Simulation summary

Within DFT-PBEsol, TaNbMo2Ir4Si4 (space group Pm) is found to have an atomic volume of 14.3 Å³ per atom. ZrTiSe4 (space group P-4m2) was studied in PBE+D3(BJ), where its atomic volume equals 22.1 Å³ per atom. Experiment gives ZrTiSe4 (P2/m) a volume of 23.13 Å³/atom (diffraction). LiH2OBr (space group Cmcm) was studied in DFT-PBEsol (remark: doubtful), where its reciprocal of the direction-averaged inverse hole effective mass equals 1.162 mₑ. O3-sodium cobalt oxide was studied in DFT-PBEsol, where its theoretical minimum direct band gap equals 0.916 eV. Within PET-OMAD-S (machine-learned potential), Ge3Si7 (space group Imm2) (+1.5% biaxial strain in the (001) plane) is found to have an atomic volume of 21.0 Å³ per atom. Within DFT-PBE, TaNbP2 (space group Pmm2) is found to have a density of electronic states g(E) within roughly 0.2 eV on either side of the Fermi level of 0.179 states/eV per atom, a Voigt–Reuss–Hill shear modulus of 122.3 GPa, a polycrystalline Young's modulus (Hill) of 303.0 GPa, a Poisson's ratio (Hill) of 0.238, a polycrystalline longitudinal sound velocity of 6.397 km/s and a transverse sound velocity vt of the polycrystalline aggregate of 3.750 km/s. Within DFT-PBEsol, Ag6Cu6Sn3Sb (space group Pmm2) ((001) biaxial strain, ε = -1.5%) is found to have an average of the two in-plane principal stresses (tension taken as positive) of -1.120 GPa. Within DFT-PBE, WTeO6 (space group P4mm) (remark: doubtful) is found to have an atomic volume of 14.0 Å³ per atom.